Computed values

Crystal; Symmetry; System; expt.; Method; Calculated band-gap energy [eV]
C₂H₆Br₅SeTa; Cmc2₁; (100) in-plane biaxial strain of +1.6%; -; HSE06+D3(BJ); 2.94
Ti2Ru4Ni2Al3Si; I4mm; -3% biaxial strain in the (001) plane, other dimensions held; -; DFT (LDA); 0.00
InGaAl3Sb5; Cm; +1.6% biaxial strain in the (001) plane; -; hybrid DFT (HSE06); 1.17
CuInSeS; Cc; P1-ordered, unlike-pair fraction 67%; CuInSeS (alloy, I-42d): band gap = 1.2 eV; GW (G0W0 from r2SCAN); 0.33